Calculations on FeHI (space group P63/mmc) with DFT (PBEsol) (remark: not the ground state) yield a volume of 18.5 Å³ per atom.
Calculations on RuCuAl$_2$ (space group Cmmm) (with the lattice vectors of CoCuAl$_2$) with DFT-LDA yield a mean distance to the nearest neighbour of 2.418 Å and a mean distance from the Ru site to its 10 nearest neighbours of 2.440 Å.
With DFT (PBEsol), we obtain for Hf$_4$CN$_3$ (space group R$\bar{3}$m) (+3% axial strain in the [0001] direction) a density of states within about 0.2 eV of the Fermi level of 0.268 states/eV per atom, an energy relative to the unstrained cell of 11.95 meV/atom and a uniaxial stress, positive in tension of 11.12 GPa.
With r²SCAN+D3(BJ), we obtain for Td-tantalum iridium tetratelluride (+2% equibiaxial strain in (001)) a volume of 26.9 Å³ per atom.
Calculations on NaAgO (space group P4/mmm) with WC (remark: doubtful) yield a density of states within about 0.2 eV of the Fermi level of 0.114 states/eV per atom.
Calculations on Ruddlesden-Popper distrontium titanate (space group I4/mmm) with DFT (PBEsol) (remark: doubtful) yield a mean electron effective mass of 0.59 electron masses.
With rev-vdW-DF2, we obtain for SnZr$_2$WSe$_8$ (space group P3m1) a density of states within about 0.4 eV of the Fermi level of 0.277 states/eV per atom.
With DFT (PBEsol), we obtain for CoZnS$_2$ (space group Cm) a density of 4.471 g/cm³, a mean distance to the nearest neighbour of 2.220 Å, a lattice constant a of 6.254 Å, a lattice constant b of 3.652 Å, a lattice constant c of 6.129 Å and a β of the conventional cell of 90.42 °.
In the lab, NaAg2 (Fd-3m) at ambient pressure shows a volume of 20.72 Å³/atom (diffraction). Calculations on NaAg2 (space group Fd-3m) (at 2.5 GPa) with PW91 yield a volume of 20.4 Å³ per atom.
Calculations on SiGe (space group Pmma) with DFT (PBE) yield a volume of 22.1 Å³ per atom.
With MACE-MPA-0 (machine-learned potential), we obtain for ZnTe (space group F-43m) (+1% biaxial strain in the (001) plane) a lowest optical phonon at the zone centre (negative if imaginary) of 162.2 cm⁻¹.
With DFT (PBE), we obtain for ZrSnSe$_4$ (space group P$\bar{4}$m2) a density of 5.654 g/cm³, a mean distance to the nearest neighbour of 2.682 Å, a lattice constant a of 4.632 Å, a lattice constant c of 7.198 Å and a mean distance from the Se site to its 2 nearest neighbours of 2.682 Å.
Calculations on Ti$_5$SnN$_6$ (space group C2/m) with AM05 yield a density of states within about 0.4 eV of the Fermi level of 0.458 states/eV per atom.
With DFT (PBE), we obtain for MnFe$_6$Pt (space group Cmmm) (at 1.5 GPa) a net magnetic moment of 2.14 μB per atom.
With r2SCAN meta-GGA, we obtain for Si7C (space group Amm2) a lattice constant a of 3.645 Å, a lattice constant b of 7.356 Å, a lattice constant c of 10.39 Å, a density of 2.485 g/cm³, a mean distance to the nearest neighbour of 2.143 Å and a shortest distance from Si to its first shell of neighbours of 1.994 Å.
With SevenNet-l3i5 (machine-learned potential), we obtain for CoVAsO$_6$ (space group Cc) a lowest optical phonon at the zone centre (negative if imaginary) of 61.33 cm⁻¹.